First-principles data

HSE06 run on Sc4InGa3N8 (space group P3m1, trigonal) finished: calculated largest gap near EF = 2.482 eV, calculated HOMO-LUMO gap = 2.482 eV
HSEsol run on chalcopyrite CdSiAs2 (space group I-42d, tetragonal), substitutional manganese on the silicon site, 10% Mn (remark: doubtful: the cell isn't fully relaxed) finished: calculated largest gap near EF = 1.052 eV, calculated HOMO-LUMO gap = 0.000 eV, total spin moment ms of the cell = 3 Bohr magnetons, largest local magnetic moment (spin contribution) = 4.087 Bohr magnetons; vs measured: undoped CdSiAs2 (chalcopyrite, I-42d): band gap 1.55 eV (298 K, direct)
HSE06 run on InGa2AlP4 (space group P1), neutral Ga vacancy (site 2 of 2), 48-atom cell finished: calculated largest gap near EF = 1.927 eV, calculated HOMO-LUMO gap = 0.000 eV
HSE06 run on Al3PAsSb (space group P1, triclinic), substitutional zinc on the aluminum site (site 6 of 6), 1 in 24 finished: calculated largest gap near EF = 0.903 eV, calculated HOMO-LUMO gap = 0.000 eV
RS-DDH run on MgP2 (space group Cmce, orthorhombic), substitutional antimony on the phosphorus site (3-fold site), 1 in 48 finished: calculated largest gap near EF = 1.184 eV, calculated HOMO-LUMO gap = 1.184 eV
PBEsol run on tetragonal WO3 (space group P4/ncc, tetragonal), substitutional lithium on the tungsten site, 1 in 8 (remark: doubtful: the moment doesn't fit the electron count, so bands are partly filled on this k-mesh) finished: calculated largest gap near EF = 0.996 eV, calculated HOMO-LUMO gap = 0.000 eV; vs measured: undoped WO3 (γ, monoclinic I): band gap 2.6 eV (298 K)
DD-r2SCANH run on wurtzite BeO, substitutional selenium on the beryllium site, 1 in 36 (remark: doubtful) finished: calculated largest gap near EF = 5.028 eV; vs measured: undoped BeO (wurtzite, P63mc): band gap 10.6 eV
DD-PBE0 run on double perovskite Ba2YSbO6 finished: calculated largest gap near EF = 6.609 eV, calculated HOMO-LUMO gap = 6.609 eV
BEEF-vdW run on In3Ga2P4As (space group I-4m2, tetragonal), substitutional tin on the indium site (next to 2 As and 2 P), 1 in 9 finished: calculated largest gap near EF = 0.494 eV, calculated HOMO-LUMO gap = 0.000 eV
HSE06 run on CdGa2SnO6 (space group C2/c, monoclinic), substitutional bismuth on the tin site, 1 in 4 (remark: doubtful) finished: calculated largest gap near EF = 1.132 eV
BEEF-vdW run on CdZn2O3 (space group Pm) finished: calculated largest gap near EF = 0.350 eV, calculated HOMO-LUMO gap = 0.350 eV
r2SCAN+D3(BJ)-ATM run on BaHf2O5 (space group C2/m, monoclinic), substitutional sulfur on the oxygen site (site 5 of 8), 1 in 30 finished: calculated largest gap near EF = 3.360 eV, calculated HOMO-LUMO gap = 3.360 eV
HSE06 run on TiO2-II (space group Pbcn), La substituting for Ti, 1 in 8 finished: calculated largest gap near EF = 2.036 eV, calculated HOMO-LUMO gap = 1.329 eV, total spin moment ms of the cell = 1 Bohr magnetons, largest local magnetic moment (spin contribution) = 0.459 Bohr magnetons; vs measured: TiO2 (Pbcn): band gap 3.18 eV (powder, nanostructure, valence-loss EELS and UV-VIS diffuse reflectance)
PBEsol run on Ba2CdH6 (space group I4/mmm, tetragonal), neutral barium on the cadmium site, 36-atom cell finished: calculated largest gap near EF = 1.210 eV, calculated HOMO-LUMO gap = 1.210 eV
HSE06 run on WSTe (space group Cm, monoclinic) finished: calculated largest gap near EF = 0.927 eV, calculated HOMO-LUMO gap = 0.927 eV
PBEsol run on Cs2BaSn2Te4 (space group C2/m), neutral H interstitial, 27-atom cell finished: calculated largest gap near EF = 0.906 eV, calculated HOMO-LUMO gap = 0.000 eV
HISS run on ZrO2 (space group C2/m), neutral Zr vacancy (site 2 of 2), 36-atom cell (remark: doubtful) finished: calculated largest gap near EF = 3.333 eV; vs measured: undoped ZrO2 (phase not stated): band gap 5.8 eV (indirect)
optB88-vdW run on Mg2Al2Se3Te2 (space group P-3m1, trigonal) finished: calculated largest gap near EF = 1.849 eV, calculated HOMO-LUMO gap = 1.849 eV
r2SCANh run on fergusonite YTaO4 (space group C2/c, monoclinic), substitutional strontium on the tantalum site, 1 in 4 finished: calculated largest gap near EF = 2.885 eV, calculated HOMO-LUMO gap = 0.284 eV, total spin moment ms of the cell = 3 Bohr magnetons, largest local magnetic moment (spin contribution) = 0.601 Bohr magnetons; vs measured: undoped YTaO4 (C2/c): band gap 5.0 eV (transmittance)
DD-r2SCANH run on Y3NO3 (space group R-3m), C substituting for N, 1 in 4 finished: calculated largest gap near EF = 1.633 eV, calculated HOMO-LUMO gap = 0.000 eV, total spin moment ms of the cell = 1 Bohr magnetons, largest local magnetic moment (spin contribution) = 0.391 Bohr magnetons
HSE06 run on In3GaAl3N7 (space group Cm), neutral Ga-on-Al antisite (site 3 of 3), 42-atom cell finished: calculated largest gap near EF = 2.074 eV, calculated HOMO-LUMO gap = 2.074 eV
PBEsol run on SrMg2N2 (space group P4mm, tetragonal), substitutional copper on the magnesium site, 12.5% Cu finished: calculated largest gap near EF = 0.661 eV, calculated HOMO-LUMO gap = 0.000 eV
HSE06 run on Pt3PdSe8, neutral missing selenium atom (next to 1 Pd and 2 Pt) in a sheet, 48-atom cell (remark: doubtful) finished: calculated largest gap near EF = 0.609 eV, calculated HOMO-LUMO gap = 0.609 eV
r²SCAN run on K2FeO6I (space group Fm-3m, cubic), neutral iron on the iodine site, 40-atom cell (remark: not the ground state) finished: calculated largest gap near EF = 0.204 eV
HSE06+D3(BJ) run on O2I (space group P2_1/c, monoclinic), neutral missing oxygen atom (site 3 of 4), 24-atom cell finished: calculated largest gap near EF = 2.638 eV, calculated HOMO-LUMO gap = 2.638 eV
r2SCAN+D3(BJ) run on ZrSe3 (space group P2_1/m, monoclinic) finished: calculated largest gap near EF = 0.619 eV, calculated HOMO-LUMO gap = 0.619 eV; vs measured: band gap 1.1 eV (single crystal, 295 K, optical absorption)
HSE06 run on RbCdInCl6 (space group P312, trigonal), neutral interstitial chlorine, 27-atom cell finished: calculated largest gap near EF = 2.398 eV, calculated HOMO-LUMO gap = 2.398 eV, total spin moment ms of the cell = 1 Bohr magnetons, largest local magnetic moment (spin contribution) = 0.651 Bohr magnetons
r²SCAN run on CrI3, two-dimensional structure finished: calculated largest gap near EF = 1.525 eV, calculated HOMO-LUMO gap = 1.525 eV
HSE06 run on Cu2ZnSiS4 (space group Pc) finished: calculated largest gap near EF = 3.059 eV, calculated HOMO-LUMO gap = 3.059 eV; vs measured: Cu2ZnSiS4 (orthorhombic, wurtzite-derived, Pmn21): band gap 3.04 eV
N12-SX run on Sc4CdZnO8 (space group F-43m, cubic), neutral cadmium on the scandium site, 28-atom cell finished: calculated largest gap near EF = 3.525 eV, calculated HOMO-LUMO gap = 0.092 eV, total spin moment ms of the cell = 1 Bohr magnetons, largest local magnetic moment (spin contribution) = 0.149 Bohr magnetons
MS1 run on Li2HgSnTe4 (space group I-42m, tetragonal), substitutional antimony on the tin site, 1 in 4 finished: calculated largest gap near EF = 0.310 eV, calculated HOMO-LUMO gap = 0.000 eV
PBEsol run on Ag2SeO4 (space group Fddd, orthorhombic), substitutional zinc on the silver site, 1 in 8 (remark: doubtful: it relaxed to a cell whose proportions differ from the given one's by over 8%) finished: calculated largest gap near EF = 0.309 eV, calculated HOMO-LUMO gap = 0.000 eV